First-principles data

crystal & space group & system & functional & result & expt. \\
\hline
Ag$_{2}$InF$_{5}$ & Cmcm & +1% (010) biaxial strain, out-of-plane dimension fixed & GW (G0W0@HSE06) & calculated minimum direct energy gap 4.779 eV & - \\
C$_{4}$Cl$_{4}$S$_{3}$ & P$\bar{1}$ & - & DD-RSH-CAM & calculated minimum direct energy gap 4.005 eV & - \\
Mg$_{2}$LuBiO$_{6}$ & R3 & - & r2SCAN meta-GGA & calculated minimum direct energy gap 2.228 eV & - \\
KNbO$_{3}$ & P4mm & +5.4% [110]/[001] shear strain & DFT-LDA & calculated minimum direct energy gap 2.285 eV & - \\
CH$_{7}$Ga$_{3}$O & P$\bar{1}$ & - & r2SCAN+D3(BJ) & calculated minimum direct energy gap 3.150 eV & - \\
C$_{13}$H$_{12}$Cl$_{2}$N$_{2}$OZn & P$\bar{1}$ & under 2 GPa pressure & MS0 & calculated minimum direct energy gap 2.398 eV & - \\
Na$_{3}$PSe$_{4}$ & Pmn2$_{1}$ & - & HSE06 hybrid DFT & calculated minimum direct energy gap 2.978 eV & - \\
ringwoodite (Mg$_{2}$SiO$_{4}$) & - & - & DFT (PBEsol) & calculated minimum direct energy gap 4.934 eV & Mg2SiO4 (forsterite, Pnma): band gap = 7.8 eV \\
In$_{2}$Ga$_{3}$Al$_{3}$Sb$_{8}$ & P3m1 & - & HSE06 hybrid DFT & calculated minimum direct energy gap 0.635 eV; directionally averaged hole effective mass (harmonic mean) 0.142 m0 & - \\
B5P2AsSb2 & R3m & - & HSE06 hybrid DFT & calculated minimum direct energy gap 1.919 eV & - \\
La4PdO7 & C2/m & +1% uniaxial strain along [001], other dimensions held & HSE06 hybrid DFT & calculated minimum direct energy gap 2.581 eV; strain energy per atom 0.686 meV per atom; longitudinal stress in uniaxial tension (+) or compression (−) 1.735 GPa & - \\
Au4TeSeS6 & P1, #1 & - & HSE12 & calculated minimum direct energy gap 2.149 eV; median of the optical transition energies 4.910 eV & - \\
In2AlPAs2 & P3m1 & - & WC+SOC & calculated minimum direct energy gap 0.187 eV & - \\
Al$_{4}$PAsSb$_{2}$ & Cm & under uniaxial strain of -1.5% in the [001] direction & mBJ & calculated minimum direct energy gap 1.661 eV & - \\
TiGeO$_{4}$ & I$\bar{4}$ & - & CAM-B3LYP & calculated minimum direct energy gap 9.559 eV; median of the optical transition energies 13.74 eV & - \\
ordered Hf$_{0.5}$Ti$_{0.5}$O$_{2}$ & P$\bar{4}$2$_{1}$m & (001) plane strained biaxially by +1% & DFT-LDA & calculated minimum direct energy gap 2.474 eV & - \\
Rb$_{2}$CdGeSe$_{4}$ & I$\bar{4}$ & +4.5% [100]/[001] shear strain & evGW0@r2SCAN & calculated minimum direct energy gap 3.136 eV & - \\
Cd$_{4}$SSe$_{2}$Te & Amm2 & - & evGW@r2SCAN & calculated minimum direct energy gap 1.219 eV & - \\
galena (PbS) & - & - & DFT (PBEsol) & calculated minimum direct energy gap 0.194 eV & smallest direct gap = 0.41 eV (rocksalt, 300 K) \\
CuCd2GaS4 & I-42m & - & mTASK & calculated minimum direct energy gap 1.806 eV & - \\
AlVO$_{4}$ & I4$_{1}$/amd & - & DFT (PBEsol) & calculated minimum direct energy gap 2.998 eV & - \\
KCl$_{3}$ & R$\bar{3}$m & - & TASK & calculated minimum direct energy gap 3.565 eV & - \\
C$_{8}$Br$_{8}$O$_{2}$Te$_{2}$ & P$\bar{1}$ & - & TM & calculated minimum direct energy gap 0.938 eV & - \\
Ruddlesden-Popper Sr$_{2}$SnO$_{4}$ & I4/mmm & under 1.5 GPa pressure & vdW-DF-cx & calculated minimum direct energy gap 3.231 eV & Sr2SnO4 (Cmce) at ambient pressure: optical gap = 4.6 eV (roughly, at an unstated temperature, by optical absorption) \\